formula; symmetry; system; method; result; observed
scandium chromium iron boride ScCrFeB6; Pmma, #51; -; PBE; total magnetic moment per atom 0.00 μB per atom; -
strontium thulium tantalum oxide Sr2TmTaO6; P2_1/c, #14; -; PBE; formation energy from the elements -3.21 eV/atom; -
rubidium palladium arsenide RbPd3As2; Cmcm, #63; -; r2SCAN+rVV10; V/N 21.6 Å3/atom; -
silver lead oxide Ag2PbO2; C2/c, #15; -; r²SCAN; V/N 17.7 Å3/atom; volume = 17.34 Å³/atom (diffraction)
AsSeI; C2/m, #12; -; r²SCAN; formation energy from the elements -0.17 eV/atom; -
actinium manganese palladium oxide Ac2MnPdO6; Fm-3m, #225; -; HSE06; formation energy from the elements -2.31 eV/atom; -
CaTiO3; R3c; pH: 7; a Pourbaix diagram (r2SCAN, with tabulated energies of ions and oxides); "Gibbs free energy relative to the stable Pourbaix phases at 1.23 V and pH 7 0.13 eV/atom; fraction of non-O, non-H atoms dissolved or released as gas at pH 7 and 1.23 V 50 %; V(O-containing solid products)/V(parent) at pH 7, E = 1.23 V 0.6"; -
rubidium lithium beryllium chloride RbLiBeCl4; I222, #23; -; PBE; "density 2.04 g/cm^3; formation energy with respect to competing phases -6 meV per atom; cohesive energy (E_coh) 3.47 eV/atom"; -
hafnium cobalt boride Hf3CoB3; Cmcm, #63; -; r²SCAN; total magnetic moment per atom 0.00 μB per atom; -
A15 Ti3Au; -; -; r²SCAN; incompressibility 149 GPa; -
lead zirconium oxide Pb2ZrO4; I4/mmm, #139; -; r2SCAN+rVV10; "density 8.52 g/cm^3; cohesive energy (E_coh) 5.63 eV/atom"; -
potassium hafnium iodide K2HfI6; P-3m1, #164; -; HSE06; computed bandgap energy 3.03 eV; -
vanadium chromium boride VCrB2; Amm2, #38; -; r²SCAN; total magnetic moment per atom 0.00 μB per atom; -
rubidium iron nickel arsenide RbFe3Ni2As2; R-3m, #166; -; r²SCAN; V/N 17.3 Å3/atom; -
lithium europium silicide LiEu2Si3; C2/m, #12; -; r²SCAN; "density 5.04 g/cm^3; formation energy with respect to competing phases 0 meV per atom; cohesive energy (E_coh) 3.91 eV/atom; density of states at the Fermi level 0.60 per eV per atom"; -
CuNiTe2O8; P2_1/c, #14; -; HSE06; "computed smallest direct gap 2.70 eV; density 6.27 g/cm^3"; -